r2SCAN predicts that PbTi2SnO6 (Amm2) (+1.2% biaxial strain in the (001) plane) has a mean atomic volume of 13.4 A^3/atom.

PBEsol+D3(BJ) predicts that ordered Cd0.5Zn0.5Te (R3m) (+4.5% shear strain between [1-100] and [0001]) has an energy relative to the unstrained structure of 2.844 meV atom⁻¹ and a shearing stress of 0.674 GPa.

LDA gives Ge7C (Cm) a frequency of the lowest Γ-point optical mode (negative values denote imaginary frequencies) of 67.34 cm⁻¹.

PET-MAD-S 1.6 (machine-learned potential) predicts that Al2PAs (Pmc21) (at 6 GPa) has a direction-averaged lattice contribution to the thermal conductivity at 300 K of 57.08 W/m·K and a κl,avg (300 K, no isotope scattering) of 57.08 W/m·K.

SevenNet-l3i5 (machine-learned potential) gives strontium orthogermanate (P21/m) a mean atomic volume of 16.3 A^3/atom.

HISS predicts that ScSbMn2O6 (R3) (remark: not the ground state) has a maximum site-projected spin moment of 4.415 Bohr magnetons. Experiment gives it an ordered moment of 4.62 μB (for Mn, 4 K, neutron powder diffraction).

TASK gives BaSrLa4Zn2O10 (I422) a hole eff. mass (directional harmonic avg.) of 1.122 m0.

mTASK gives defect chalcopyrite zinc aluminum telluride a calculated direct band gap of 3.172 eV.

Tersoff (force field) gives Si5C3 (I-42m) (+3% uniaxial strain along [001]) a mean atomic volume of 12.7 A^3/atom.

r2SCAN gives Cs2LiScCl6 (P-3m1) a mean atomic volume of 28.6 A^3/atom. When Cs2LiScCl6 (R-3m) is measured, the volume is 27.66 Å³/atom (diffraction).

HSE06 predicts that Mg2Al (P63/mmc) has a calculated bandgap energy of 0.00 eV.

HSE06 predicts that Ta2As (P-62m) has a mean atomic volume of 16.6 A^3/atom.

r2SCANh gives NbIrPb (F-43m) a calculated direct band gap of 1.997 eV.

r2SCAN predicts that ordered PbGe0.25Sn0.75 (Cm) has an electronic DOS in a window of about ±0.2 eV centered on the Fermi energy of 0.167 states/eV per atom.

r2SCAN predicts that MgAgSe2O6 (C2/m) (-1.2% uniaxial strain along [100]) has a distance from Mg to its farthest first-shell neighbor of 2.156 Å and an average Poisson strain of 0.251 %.

PBEsol predicts that BeZn2STe2 (P63mc) has a calculated direct band gap of 0.505 eV.

vdW-DF2 predicts that TiRuFeGe (F-43m) has a mean atomic volume of 14.1 A^3/atom.

PET-OMat-S (machine-learned potential) predicts that LaPd4Zn (Cmmm) has a mean atomic volume of 18.5 A^3/atom.

r2SCAN gives SiN2 (Pa-3) (+2.4% biaxial strain in the (001) plane) (remark: without LO-TO splitting) an ω_max(Γ) of 986 cm⁻¹.

PBEsol gives AgNi2AlO4 (I-42m) (+1.2% biaxial strain in the (110) plane) (remark: doubtful: the cells may differ in a second way, such as a distortion that only some of them made, so their differences needn't come from the stated change; without LO-TO splitting) an ω_max(Γ) of 700 cm⁻¹.

Stillinger-Weber (force field) predicts that Cd3Zn4Se7 (R3m) (-2% biaxial strain in the (0001) plane) has an energy relative to the unstrained structure of 8.144 meV atom⁻¹ and an average in-plane stress (σxx + σyy)/2 (tensile > 0) of -2.621 GPa.

rev-vdW-DF2 gives LiMgPtP (F-43m) an electronic DOS in a window of about ±0.2 eV centered on the Fermi energy of 0.137 states/eV per atom.

LDA gives Ti2MoRu (Fm-3m) a mean atomic volume of 14.3 A^3/atom.

HSE06 gives In3GaAl2N6 (P3m1) (+2.4% biaxial strain in the (0001) plane) an out-of-plane strain ε⊥ for the (0001) orientation of -1.458 %.

r2SCAN+SOC gives SrCaNI (P-3m1) (-0.5% biaxial strain in the (0001) plane) a mean atomic volume of 24.6 A^3/atom.

optB88-vdW predicts that HgSb2Se2Cl2 (C2/m) (+2.4% biaxial strain in the (001) plane) has an energy relative to the unstrained structure of 4.127 meV atom⁻¹ and an average in-plane stress (σxx + σyy)/2 (tensile > 0) of 0.922 GPa.

LDA predicts that In4GaPAs4 (Imm2) has a ΔHf of -0.22 eV per atom.

r2SCAN predicts that MgNi2Al (Fm-3m) has a C44 of 103.0 GPa, a VRH Poisson's ratio of 0.305, a longitudinal wave speed cL in a polycrystal of 6.255 km s⁻¹, a transverse sound velocity vt of the polycrystalline aggregate of 3.312 km s⁻¹ and a θD from elastic constants of 474.7 K.

PBEsol predicts that Mo4V2C3 (P31m) has a frequency of the lowest Γ-point optical mode (negative values denote imaginary frequencies) of 191.8 cm⁻¹, a phonon-limited basal-plane resistivity at 300 K of 13.48 μΩ-cm, a ρc (phonon-limited, 300 K) of 9.090 μΩ-cm, a λe-ph of 0.318 and an electron mean free path (EMFP) at 300 K of 8.205 nm.

vdW-DF3-opt1 gives L12 zirconium trialuminide a mean atomic volume of 16.9 A^3/atom. When ZrAl3 (I4/mmm) is measured, the volume is 17.26 Å³/atom (diffraction).

r2SCAN+D3(BJ) gives AgCu2SbTe4 (I-42m) (-0.75% biaxial strain in the (110) plane) a calculated bandgap energy of 0.00 eV.

r2SCAN+D3(BJ)-ATM+SOC gives Ba2WO5 (Pnma) (+3% uniaxial strain along [001]) a mean atomic volume of 15.4 A^3/atom.